DFT results

Zn2Ge3O8 (P4332) / r2SCAN / volume: 10.7 Å³ per atom; vs experiment: volume 10.65 Å³/atom (diffraction)
Y3Pd2Au3 (P-62m) / r2SCAN+rVV10 / formation energy: -0.90 eV per atom
Hf3ZrC2 (R-3m) / the Boltzmann equation for a metal (on r2SCAN's electron-phonon coupling, with PBEsol's spin-orbit correction) / mean free path of electrons at 300 K in r2SCAN, with any correction for spin-orbit coupling: 4.8 nm / phonon-limited resistivity at 300 K in r2SCAN, with any correction for spin-orbit coupling: 39.04 μΩ cm / resistivity at 300 K of a square wire 8 nm wide in r2SCAN, with any correction for spin-orbit coupling: 49.9 μΩ cm / Drude lifetime of the electrons at 300 K in r2SCAN, with any correction for spin-orbit coupling: 10.2 fs / ratio of the highest to the lowest resistivity by direction: 1.74 / phonon-limited resistivity at 300 K along the best direction: 33.52 μΩ cm
Sr3MoN4 (C2/c) / Boltzmann equation in r2SCAN / share of the lattice thermal conductivity that is tunnelling between modes at 300 K by the Boltzmann equation in r2SCAN: 22.13 % / ratio of the lattice thermal conductivity in r2SCAN at 300 K in the best direction to that in the worst: 1.28 / lattice thermal conductivity in r2SCAN at 300 K in the worst direction: 1.62 W/(m K) / mean width of the phonons, as a share of their frequency, in r2SCAN at 300 K: 2.7 % / mean lattice thermal conductivity at 300 K by the Boltzmann equation in r2SCAN: 1.79 W/(m K)
Rb2TiTeO6 (R3), temperature: 300, carriers: holes, doping: 19 / r2SCAN / ratio of the best axis's peak power factor with holes at 300 K by AMSET to the worst axis's at that doping: 1.1 / peak figure of merit with holes at 300 K for an assumed lattice: 0.09 / holes' deformation potential: 2.2 eV / electronic permittivity, as AMSET was given it: 3.4 / static permittivity, as AMSET was given it: 9.6 / polar phonon's effective energy: 45 meV
NbWNi6 (P4/mmm) / r2SCAN, from the Fermi surface / mean plasma frequency: 4.13 eV
AlGeTe (R-3m) / HSE06 / calculated least direct gap: 1.30 eV / calculated band gap with spin-orbit coupling: 1.23 eV
BaWN3 (P21/c) / HSE06+D3 / calculated band gap: 2.30 eV
Ca6ZrO8(3 1 1) (Fm-3m) / r2SCAN / surface energy: 1.42 J/m²
Pr2WC2 (P42/mnm) / r2SCAN / density: 9.06 g/cm³ / energy above competing phases: -30 meV/atom / states at Fermi level: 0.52 per eV per atom
AgZnGaSe3 (C2221), (011) surface / r2SCAN / surface energy: 0.36 J/m²
Y3ScO6 (R3) / r2SCAN+rVV10 / shear modulus: 70 GPa / Young's modulus: 183 GPa
Ag2BeGeSe4 (I-4) / r2SCANh / magnetic moment: 0.00 μB per atom
Mg2AsN3 (Cmc21) / r2SCAN+rVV10 / shear modulus: 77 GPa / Young's modulus: 195 GPa
LiNb2O5 (C2/m) / HSE06 / calculated band gap: 0.96 eV
Sc2In2S (R-3m) / r2SCAN, from the optical spectrum / plasma energy of the free electrons: 4.46 eV
BaNdAlO4(1 1 0) (I4mm) / r2SCAN (remark: 4f levels left out) / ionization energy: 5.09 eV
Y2ZrO5 (C2/m) / r2SCAN / shear modulus: 66 GPa / Young's modulus: 174 GPa
ZnBeTe2 (P-4m2) / PBEsol, with HSE06's band energies / weighted hole mobility, the mobility times the density-of-states mass to the power 3/2: 57 cm²/(V s) / hole mobility in the basal plane, where the crystal is tetragonal, trigonal or hexagonal: 310 cm²/(V s)
alpha-aluminum(III) oxide (R-3c) / HSE06 / lattice thermal conductivity in its best direction at 300 K by the Boltzmann equation in HSE06: 38.11 W/(m K)
Sc3Ni2 (P4/mbm) / r2SCAN+rVV10 / shear modulus: 16 GPa / Young's modulus: 47 GPa
perovskite barium hafnium sulfide / r2SCAN+rVV10 / formation energy: -2.16 eV per atom
MgCd2Se3 (Cmc21) / r2SCAN+rVV10 / density: 4.88 g/cm³ / energy above competing phases: 6 meV/atom / cohesive energy: 3.06 eV/atom
Ba2AgScO4 (P4/mmm) / HSE06 / volume: 17.9 Å³ per atom
ScInS3 (Cmc21) / optB86b-vdW / formation energy: -1.28 eV per atom
chalcopyrite silver aluminium diselenide / HSE06 with spin-orbit coupling where it matters, at 300 K / density-of-states mass of the electrons in HSE06: 0.17 mₑ
Ba3(BO3)As (P63/mmc) / HSE06 / calculated band gap: 2.25 eV
Zn2GeS4 (I-4) / r2SCAN / density: 3.80 g/cm³ / energy above competing phases: 19 meV/atom / cohesive energy: 3.36 eV/atom
Co2TiSi (Fm-3m), (110) surface / r2SCAN / work function: 4.37 eV
Y2Ir3Si(0001) (R-3m) / r2SCAN / surface energy: 1.74 J/m²
rhombohedral tetraaluminium tricarbide / DD-r2SCANH / excess of the least direct gap over the band gap by DD-r2SCANH: 0.73 eV
FeNiAs (Pm) / r2SCAN / formation energy: -0.13 eV per atom